First-principles data

HSE06 predicts that ordered Ta1.5Nb0.5O5 (Pm) has a calculated lowest direct bandgap of 4.361 eV.

r2SCAN gives InGa5As6 (P3m1) (-3% uniaxial strain along [0001]) a lowest optical phonon frequency at Γ (imaginary shown as negative) of 34.28 cm⁻¹.

r2SCAN predicts that ordered SnZr0.5Ti0.5O3 (Pmm2) (+3% uniaxial strain along [010], other dimensions held) has a mean nearest-neighbour (NN) spacing of 2.007 Å, a shortest bond length from O to its first coordination sphere of 1.719 Å and a maximum first-shell O–neighbour separation r_max of 2.174 Å.

PBE gives TiVO4 (Pmn21) an average DOS within approximately ±0.4 eV of the Fermi level of 0.341 states/eV per atom, a spin polarization near the Fermi level of 92.98 %, a highest spin magnetic moment among all atomic sites of 0.790 Bohr magnetons and a total energy with respect to the C2/c structure of -2.55 meV atom⁻¹.

PET-OMat-S (machine-learned potential) gives ordered Ge0.5Si0.5O2 (C2) (-0.5% uniaxial strain along [001]) a total energy per atom referenced to zero strain of 0.096 meV atom⁻¹ and a tension-positive uniaxial stress of -0.387 GPa.

LDA gives RuNiSi2 (P21) (+1.6% biaxial strain in the (100) plane, other dimensions held) (remark: without LO-TO splitting) a top zone-centre optical mode of 428 cm⁻¹.

SevenNet-l3i5 (machine-learned potential) predicts that KScSiO4 (P63) has a single-crystal elastic constant C11 of 57.15 GPa, a single-crystal elastic constant C12 of 19.87 GPa, a single-crystal elastic constant C13 of 10.79 GPa, a single-crystal elastic constant C33 of 65.16 GPa and a single-crystal elastic constant C44 of -93.08 GPa.

PBE predicts that MnP-type NiSi (Pnma) has an average DOS within approximately ±0.2 eV of the Fermi level of 0.287 states/eV per atom.

PBE+D3(BJ) predicts that 1T-tin diselenide (P-3m1) has an a-axis lattice constant of 3.841 Å, a length of lattice vector c of 6.009 Å, a ρ of 5.984 g cm⁻³ and a mean nearest-neighbour (NN) spacing of 2.731 Å. Measurements on it find a = 3.808, c = 6.129 Å (powder X-ray diffraction) and a density of 6.01 g/cm³ (trigonal).

PET-OMat-S+D3(BJ) (machine-learned potential) gives Mg2SiO4 (Fd-3m) a cell volume per atom of 9.4 Å^3/atom. In the lab, Mg2SiO4 (Fd-3m) shows a volume of 9.36 Å³/atom (diffraction).

PBE gives ScNbN2I2 (P-6m2) (-1.5% uniaxial strain along [0001]) an average DOS within approximately ±0.2 eV of the Fermi level of 0.580 states/eV per atom.

r2SCAN predicts that TiSn3Se8 (P-3m1) (remark: doubtful: it includes the strain energy of another functional's geometry) has a heat of formation of -0.61 eV per atom.